With PET-MAD-S 1.6+D3(BJ) (machine-learned potential), we obtain for rhombohedral Ru₄GeSi₃ (R3) an elastic stiffness coefficient c44 of 68.00 GPa.

Calculations on tetragonal Mg₂SSe (P-4m2) with MACE-MPA-0 (machine-learned potential) yield an elastic stiffness coefficient c44 of 26.60 GPa, a Hill-averaged Poisson ratio of 0.343, a longitudinal sound velocity vl (polycrystalline) of 5.415 km/s, a transverse acoustic velocity vT in polycrystalline form of 2.647 km/s and an elastic Debye temperature θD of 301.8 K.

With SevenNet-0 (machine-learned potential), we obtain for rhombohedral CrAgSeTe (R3m) an elastic stiffness coefficient c44 of 2.58 GPa.

Calculations on Ta2Nb3MoC6 (P3m1) with PET-OMat-S (machine-learned potential) yield an elastic stiffness coefficient c44 of 200.4 GPa.

With SevenNet-0 (machine-learned potential), we obtain for tetragonal Mn-Fe-Ni compound MnFeNi₆ (P4/mmm) an elastic stiffness coefficient c44 of 76.18 GPa.

With PET-MAD-S 1.6+D3(BJ) (machine-learned potential), we obtain for tetragonal Ag₂InGaSe₄ (silver indium gallium selenide) (I-4) an elastic stiffness coefficient c44 of 16.22 GPa, a Hill-averaged Poisson ratio of 0.385, a longitudinal sound velocity vl (polycrystalline) of 3.512 km/s, a transverse acoustic velocity vT in polycrystalline form of 1.518 km/s and an elastic Debye temperature θD of 172.5 K.

With DFT-PBEsol, we obtain for cubic Mo-Co compound MoCo₂ (Fd-3m) an elastic stiffness coefficient c44 of 148.3 GPa, a largest atomic spin magnetic moment of 0.529 Bohr magnetons, a Hill-averaged Poisson ratio of 0.282, a longitudinal sound velocity vl (polycrystalline) of 6.689 km/s, a transverse acoustic velocity vT in polycrystalline form of 3.686 km/s and an elastic Debye temperature θD of 539.9 K.

Calculations on tetragonal GeAlAsSe (P4/mmm) with PET-OMat-S (machine-learned potential) yield an elastic stiffness coefficient c44 of 32.52 GPa, a Hill-averaged Poisson ratio of 0.251, a longitudinal sound velocity vl (polycrystalline) of 4.969 km/s, a transverse acoustic velocity vT in polycrystalline form of 2.865 km/s and an elastic Debye temperature θD of 346.8 K.

With EAM (force field), we obtain for PdFe (R-3m) an elastic stiffness coefficient c44 of 46.04 GPa, a Hill-averaged Poisson ratio of 0.361, a longitudinal sound velocity vl (polycrystalline) of 4.888 km/s, a transverse acoustic velocity vT in polycrystalline form of 2.282 km/s and an elastic Debye temperature θD of 323.1 K.

With optB88-vdW, we obtain for trigonal tellurium (P3₁21) an elastic stiffness coefficient c44 of 54.67 GPa, a Hill-averaged Poisson ratio of 0.267, a longitudinal sound velocity vl (polycrystalline) of 3.566 km/s, a transverse acoustic velocity vT in polycrystalline form of 2.012 km/s and an elastic Debye temperature θD of 205.1 K. As measured, it has a C44 of 32.7 GPa (single crystal), a Poisson's ratio of 0.33 (hexagonal), a longitudinal speed of sound of 2610 m/s, a transverse speed of sound of 1.41 km/s (polycrystal, 98% dense, ultrasonic pulse-echo) and a Debye temperature of 153 K (low temperature limit).

Calculations on NaAgNb2O6 (R3) with SevenNet-l3i5 (machine-learned potential) yield an elastic stiffness coefficient c44 of 18.94 GPa, a Hill-averaged Poisson ratio of 0.395, a longitudinal sound velocity vl (polycrystalline) of 5.030 km/s, a transverse acoustic velocity vT in polycrystalline form of 2.098 km/s and an elastic Debye temperature θD of 302.6 K.

With DFT-PBEsol, we obtain for tetragonal TlAlSb₂ (thallium aluminum antimonide) (P-4m2) an elastic stiffness coefficient c44 of 27.68 GPa, a Hill-averaged Poisson ratio of 0.295, a longitudinal sound velocity vl (polycrystalline) of 3.450 km/s, a transverse acoustic velocity vT in polycrystalline form of 1.861 km/s and an elastic Debye temperature θD of 193.3 K.

With MACE-MPA-0 (machine-learned potential), we obtain for Fe2PtNi (P4mm) an elastic stiffness coefficient c44 of 114.2 GPa.

Calculations on rhombohedral VCoNiSi₃ (vanadium cobalt nickel silicide) (R3m) with PET-OMat-S (machine-learned potential) yield an elastic stiffness coefficient c44 of 64.55 GPa, a Hill-averaged Poisson ratio of 0.312, a longitudinal sound velocity vl (polycrystalline) of 6.898 km/s, a transverse acoustic velocity vT in polycrystalline form of 3.606 km/s and an elastic Debye temperature θD of 508.1 K.

With MACE-MPA-0+D3(BJ) (machine-learned potential), we obtain for Be2Zn3S3Se2 (R3m) an elastic stiffness coefficient c44 of 29.14 GPa.

With PET-MAD-S 1.6 (machine-learned potential), we obtain for AgCu2AuSn2 (I4mm) an elastic stiffness coefficient c44 of 22.94 GPa.

Calculations on rhombohedral SnCd₂GeO₆ (R3) with MACE-MPA-0 (machine-learned potential) yield an elastic stiffness coefficient c44 of 70.18 GPa, a Hill-averaged Poisson ratio of 0.290, a longitudinal sound velocity vl (polycrystalline) of 5.904 km/s, a transverse acoustic velocity vT in polycrystalline form of 3.210 km/s and an elastic Debye temperature θD of 468.9 K.

Calculations on trigonal HgZnSeTe (P3m1) (lattice fixed to that of CdHgSeTe) with DFT (r2SCAN) (remark: doubtful) yield an elastic stiffness coefficient c44 of 15.29 GPa, a Hill-averaged Poisson ratio of 0.297, a longitudinal sound velocity vl (polycrystalline) of 2.742 km/s, a transverse acoustic velocity vT in polycrystalline form of 1.473 km/s and an elastic Debye temperature θD of 153.9 K.

Calculations on wurtzite mercury(II) telluride with DFT-PBE (remark: doubtful) yield an elastic stiffness coefficient c44 of 10.32 GPa, a Hill-averaged Poisson ratio of 0.336, a longitudinal sound velocity vl (polycrystalline) of 2.615 km/s, a transverse acoustic velocity vT in polycrystalline form of 1.300 km/s and an elastic Debye temperature θD of 130.4 K. In experiments on HgTe (F-43m), the Poisson's ratio is 0.344 (isotropic average of measured elastic constants), the longitudinal speed of sound is 2.76 km/s (298 K) and the Debye temperature is 141 K (from elastic constants, from ultrasonic elastic constants).

Calculations on trigonal Ag-Ga compound Ag₂Ga₃ (P-3m1) with MACE-MPA-0 (machine-learned potential) yield an elastic stiffness coefficient c44 of 4.14 GPa, a Hill-averaged Poisson ratio of 0.459, a longitudinal sound velocity vl (polycrystalline) of 2.999 km/s, a transverse acoustic velocity vT in polycrystalline form of 0.827 km/s and an elastic Debye temperature θD of 104.1 K.

Calculations on Ga3PAsSb (P3m1) with SevenNet-l3i5 (machine-learned potential) yield an elastic stiffness coefficient c44 of 26.35 GPa.

With PBE+D3(BJ), we obtain for GeSSe (P3m1) an elastic stiffness coefficient c44 of 11.19 GPa and a Hill-averaged Poisson ratio of 0.265.

Calculations on tetragonal Co-Ga-Sn compound Co₂GaSn (P4/mmm) with SevenNet-l3i5 (machine-learned potential) (remark: doubtful: it relaxed to a cell whose proportions differ from the given one's by over 8%) yield an elastic stiffness coefficient c44 of 30.00 GPa, a Hill-averaged Poisson ratio of 0.368, a longitudinal sound velocity vl (polycrystalline) of 4.504 km/s, a transverse acoustic velocity vT in polycrystalline form of 2.059 km/s and an elastic Debye temperature θD of 288.3 K.

With MACE-MPA-0 (machine-learned potential), we obtain for rhombohedral In₂GaAlO₆ (indium gallium aluminum oxide) (R3) an elastic stiffness coefficient c44 of 72.90 GPa, a Hill-averaged Poisson ratio of 0.291, a longitudinal sound velocity vl (polycrystalline) of 6.582 km/s, a transverse acoustic velocity vT in polycrystalline form of 3.571 km/s and an elastic Debye temperature θD of 533.4 K.